Computed values

* alpha-PbF2 (Pnma): GGA-PBEsol (remark: without LO-TO splitting) highest zone-center phonon frequency 350 cm⁻¹ [experiment: PbF2 (Fm-3m): highest zone-centre phonon 257 cm⁻¹ (300 K, Raman scattering)]
* BaPdAlGa (R3m, #160): GGA-PBEsol lowest optical phonon at the zone centre (negative if imaginary) 68.05 cm⁻¹